{"compound": "tetragonal Ru2MoTi3", "space_group": "#123", "system": "lattice fixed to that of Zr3MoRu2", "method": "HSE06", "remark": "without LO-TO splitting", "ω_max(Γ) [cm⁻¹]": 300}
{"compound": "bismuth-IV", "measured": "Bi (R-3m): volume 34.99 Å³/atom (4 K, diffraction)", "method": "PBEsol", "V/N [Å³/atom]": 30.9}
{"compound": "rhombohedral CrV4", "space_group": "#166", "system": "+1.5% shear deformation between [11-20] and [0001]", "method": "MACE-MPA-0 (machine-learned potential)", "lowest q = 0 optical phonon frequency ν_opt (minus sign if imaginary) [cm⁻¹]": 212.8}
{"compound": "In2GaAlSbP3", "space_group": "P1", "method": "HISS+SOC", "remark": "doubtful: it includes the strain energy of another functional's geometry", "excess enthalpy over a mechanical mixture of I-4 In2GaAlP4 and I-4 In2GaAlSb4 [meV per atom]": 39.89}